Computed values

Calculations on the (10-10) surface of Ga5AlN6 [P31m] (9.5 Å film) with PBEsol+D3(BJ) yield an electron affinity of 3.75 eV.
With PBEsol, we obtain for the (100) surface of HfTiN2 [P4/nmm] (9.4 Å film) (remark: doubtful: it includes the strain energy of another functional's geometry) a surface energy of 2.93 J/m2.
With PBEsol, we obtain for the Ga₃NO₃(0001) surface [P6₃/m] (film thickness 4.7 Å) a mean distance to the nearest neighbour of 1.796 Å, a distance between the film's outermost nuclei of 4.010 Å and a shortest distance between two atoms of 1.743 Å.
Calculations on P substituting for Te (site 3 of 8) in ZrMo3Te8 [Pm] (1 in 16) with LDA yield a density of states within about 0.4 eV of the Fermi level of 0.544 states/eV per atom.
With optB86b-vdW, we obtain for a two-dimensional structure of In₆Ga₂Se₆TeS (remark: doubtful) an ionization potential of 5.90 eV.
With PBE, we obtain for Sn₄Si₃GeO₁₆ [Imm2] a theoretical widest gap near the Fermi level of 1.522 eV and a theoretical gap between filled and empty levels of 1.522 eV.
Calculations on the CuPt-type InGaP₂(112̄0) surface (film thickness 4.0 Å) with r²SCAN yield a theoretical band gap of 2.13 eV. In the lab, bulk Ga0.5In0.5P (CuPt-ordered, R3m) shows a band gap of 1.85 eV (298 K, ordered alloy, smallest gap observed).
Calculations on Ba₄AlFeNb₂O₁₂ [Amm2] with PBE yield a hole mass (harmonic mean over directions) of 1.414 m_e, a largest spin moment on one atom of 3.938 μB and an energy of mixing from Ba2FeNbO6 and Ba2AlNbO6 in the Pmm2 structure of 2.341 meV/atom.
With LDA, we obtain for a neutral carbon-on-silicon antisite defect (3-fold site) in Si₂CGe [P3m1] (36-atom cell, chemical potentials of the pure elements) a formation energy of 4.76 eV.
With r²SCAN, we obtain for niobium substituting for zirconium (next to 12 Al, 1 Ca and 3 Zr) in SrCaZr₂Al₈ [R3m] (sublattice concentration 1/8) a density of states within about 0.4 eV of the Fermi level of 0.431 states/eV per atom.
Calculations on the Mn₂NiAu(110) surface [P4/mmm] (film thickness 4.2 Å) with PBE yield a mean distance to the nearest neighbour of 2.514 Å, a distance between the film's outermost nuclei of 2.143 Å and a shortest distance between two atoms of 2.420 Å.
With PBEsol, we obtain for HfZr₂TiO₈ [Amm2] (remark: doubtful) an electron effective mass of 1.33 m_e.
With AM05, we obtain for Ti₃Co₃SiGe₂ [P6̄] a formation energy of -0.74 eV/atom.
Calculations on Hf₂Se₃Te [P3̄m1] with PBE+D3(BJ) yield a density of states within about 0.4 eV of the Fermi level of 0.187 states/eV per atom.
With PBE+D3(BJ), we obtain for a two-dimensional structure of PbZnSeTe [R3m] (N = 4 layers) (remark: doubtful) an electron affinity of 4.43 eV.
Calculations on a two-dimensional structure of TiPtSe₃Te [Cm] (1 layer thick) with PBE+D3(BJ) yield a cleavage energy of 0.51 J/m2.
With LDA, we obtain for the (010) surface of Cd3ZnS2Se2 [Cm] (8.4 Å film) an electron affinity of 4.50 eV.
Calculations on the B11 TiAg(110) surface (film thickness 4.1 Å) with WC yield a density of states within about 0.2 eV of the Fermi level of 1.272 states/eV per atom.
With rigid-ion Morse (force field), we obtain for strontium zirconate (SrZrO₃) [Imma] a volume of 14.1 Å³/atom. In experiments on SrZrO3 (Pnma), the volume is 13.79 Å³/atom (diffraction).
With HSE06@PBE, we obtain for the (010) face of bismuth selenochloride (BiSeCl) [Pnma] (film thickness 6.2 Å) a theoretical smallest direct gap of 2.190 eV.
With rev-vdW-DF2, we obtain for Mo4S3TeSe4 [Pm] a density of 6.342 g/cm³, a mean distance to the nearest neighbour of 2.480 Å, a lattice constant a of 5.671 Å, a lattice constant b of 3.279 Å, a lattice constant c of 13.00 Å and a β of the conventional cell of 90.16 °.
Calculations on the Li₂AgP(0001) surface [P6₃/mmc] (film thickness 3.8 Å) with PBEsol yield a theoretical band gap of 0.18 eV.
With r²SCAN, we obtain for GeSiCSn [Cm] a mean distance from Ge to its 4 nearest neighbours of 2.450 Å.
With PET-OMat-S (machine-learned potential), we obtain for the GeAlAsSe(110) surface [P4/mmm] (film thickness 11.0 Å) a surface energy of 0.21 J/m2.
With PBEsol, we obtain for AuGa2 [I4/mcm] a density of states within about 0.4 eV of the Fermi level of 0.349 states/eV per atom.
Calculations on LiGdAg₂ [P4/mmm] with PBEsol yield a magnetic moment of 1.84 μB/atom.
Calculations on SnGeF₄ [C222₁] with PBE yield a formation energy of -2.18 eV/atom.
Calculations on InAl₂As₂Sb [P3m1] with LDA yield a shear modulus (Hill average) of 30.26 GPa, a Young's modulus (Hill average) of 77.76 GPa, an elastic constant C11 of 102.3 GPa, an elastic constant C12 of 40.40 GPa and an elastic constant C13 of 34.06 GPa.
With WC, we obtain for the (10-10) surface of wurtzite CdSe [P63mc] (11.2 Å film) an electron affinity of 4.45 eV. In experiments on CdSe (P63mc), the electron affinity is 4.95 eV (approximate value).
Calculations on C substituting for N in Ge3N4 [I-43d] (1 in 16) with SevenNet-l3i5 (machine-learned potential) yield a substitution energy of 2.03 eV.
Calculations on Bi₂ScAlO₆ [R3] with HSE06 yield a theoretical band gap of 4.11 eV.
With rSCAN, we obtain for a neutral boron-site vacancy (site 4 of 9) in B₁₂P₆As₃BiSb₂ [Pm] (24-atom cell, chemical potentials of the pure elements) (remark: doubtful: it includes the strain energy of another functional's geometry) a formation energy of 1.43 eV.